Simulation summary

With r2SCAN+D3(BJ), we obtain for Hg3Ga3Te2SeI3 in P31m, trigonal a volume per atom of 32.1 Å³/atom.

With HSE06, we obtain for La2NiTe in R-3m (on the lattice of La2PtTe) a density of states within about 0.2 eV of the Fermi energy of 0.341 states/eV per atom and a Fermi velocity averaged over the Fermi surface of 2.495 10⁵ m/s.

Calculations on Sc2ZrGaC in P4/mmm, tetragonal with PBEsol yield a bulk modulus K of 121 GPa.

Calculations on MgCd2Zn3Te6 in P3m1 with MACE-MPA-0 (machine-learned potential) (remark: without LO-TO splitting) yield a highest-frequency Γ mode without LO–TO splitting of 259 cm^-1.

Calculations on In2O3 in C2/m, monoclinic (uniaxial [100] strain of -1.5%) with r2SCAN yield a volume per atom of 12.2 Å³/atom. In the lab, unstrained In2O3 (R-3c) shows a volume of 12.61 Å³/atom (diffraction).

With PBEsol, we obtain for Li3NbS3Te in R3m, rhombohedral (+2% biaxial strain parallel to (0001)) a lowest zone-center optical phonon frequency (negative if imaginary) of 54.66 cm^-1, an ε∞ (isotropic average) of 3.592 and a directionally averaged long-wavelength refractive index of 1.895.

With PET-OMat-S (machine-learned potential), we obtain for Ba4Tl3InP4 in Cm, monoclinic an isotropic shear modulus μ (Hill approximation) of 16.74 GPa, an isotropic Young's modulus in the Voigt–Reuss–Hill (VRH) scheme of 42.62 GPa, a Voigt-Reuss-Hill Poisson ratio ν_VRH of 0.273, a longitudinal acoustic velocity (polycrystalline average) of 3.024 km s⁻¹, a speed of sound (shear waves, polycrystal) of 1.691 km s⁻¹ and a Debye temperature ΘD from the average sound velocity of 174.5 K.

With MS-B86bl, we obtain for Hf2ZrGa3Al6 in Fmmm, orthorhombic (+1.6% biaxial strain parallel to (001)) a volume per atom of 17.8 Å³/atom.

Calculations on Ga3AlAsSb3 in P3m1 with LDA yield a C33 of 129.8 GPa, a C44 of 27.91 GPa, a Voigt-Reuss-Hill Poisson ratio ν_VRH of 0.258, an empirically estimated Vickers hardness of 5.127 GPa, a longitudinal acoustic velocity (polycrystalline average) of 4.436 km s⁻¹ and a speed of sound (shear waves, polycrystal) of 2.534 km s⁻¹.

With r2SCAN, we obtain for Fr4Au4SeS3 in Imm2 a D_calc of 7.022 g cm⁻³, an avg. NN distance rNN of 2.775 angstrom, an a of 7.262 angstrom, a b of 13.89 angstrom, a lattice constant c of 8.696 angstrom and an average bond length from Se to its 2 closest atoms of 2.439 angstrom.

With PBEsol, we obtain for orthorhombic FeSe2 (+3% biaxial strain parallel to (010)) (remark: without LO-TO splitting) a highest-frequency Γ mode without LO–TO splitting of 307 cm^-1.

Calculations on BaPd2Sn in R-3m (on the lattice of BaRh2Sn) with r2SCAN yield an avg. NN distance rNN of 2.840 angstrom and an average Pd-site bond length (6 nearest neighbors) of 2.757 angstrom.

Calculations on Ta2HfSiC4 in P3m1 with MACE-MPA-0 (machine-learned potential) (remark: without LO-TO splitting) yield a highest-frequency Γ mode without LO–TO splitting of 688 cm^-1.

With PBEsol, we obtain for ZrNbIn in I4mm, tetragonal a resistivity–mean free path product in the basal plane of 14.43 10⁻¹⁶ Ω m² and a ρ0 × λ (∥ c) of 8.584 10⁻¹⁶ Ω m².

With r2SCAN, we obtain for SrPbWMoO8 in I-4, tetragonal (lattice fixed to that of BaSrWMoO8) a lowest zone-center optical phonon frequency (negative if imaginary) of 38.56 cm^-1.

With PBEsol, we obtain for Ba2SrWO6 in Fm-3m (remark: without LO-TO splitting) a highest-frequency Γ mode without LO–TO splitting of 844 cm^-1.

With HSE06, we obtain for L12 Ni3Ge in Pm-3m, cubic (-1.5% biaxial strain parallel to (111)) a calculated electronic band gap of 0.00 eV.

Calculations on Pb2TeBr2 in R-3m, rhombohedral (lattice fixed to that of Pb2SeBr2) with r2SCAN+rVV10 yield a calculated minimum direct energy gap of 1.995 eV.

With PET-MAD-S 1.6 (machine-learned potential), we obtain for Sr2AuAs in Fm-3m, cubic a volume per atom of 27.5 Å³/atom.

With PBEsol, we obtain for TaB2 in I4_1/amd, tetragonal a density of states within about 0.2 eV of the Fermi energy of 0.298 states/eV per atom, an isotropic shear modulus μ (Hill approximation) of 217.4 GPa, an isotropic Young's modulus in the Voigt–Reuss–Hill (VRH) scheme of 532.2 GPa, a C11 of 555.7 GPa, a C12 of 206.7 GPa and a C13 of 179.3 GPa. In experiments on TaB2 (P6/mmm), the shear modulus is 228 GPa (powder) and the Young's modulus is 550 GPa.

Calculations on In5P2As2Sb in Cm, monoclinic (uniaxial [100] strain of -0.8%) with optPBE-vdW yield an energy difference ΔE with respect to the unstrained lattice of 0.459 meV atom⁻¹ and an axial stress under uniaxial loading (tensile positive) of -0.612 GPa.

With OFR2, we obtain for MnGa4 in Im-3m (-1% biaxial strain in the (001) plane) a magnetic moment per atom of 0.00 μ_B/atom.

Calculations on Na3LiSr2O4 in Cm (+2% biaxial strain in the (100) plane, other dimensions held) with PBEsol yield a lowest zone-center optical phonon frequency (negative if imaginary) of 85.40 cm^-1, an ε∞ (isotropic average) of 3.445 and a directionally averaged long-wavelength refractive index of 1.856.

Calculations on NiAgCu2 in P2/m, monoclinic with r2SCAN yield a volume per atom of 12.7 Å³/atom.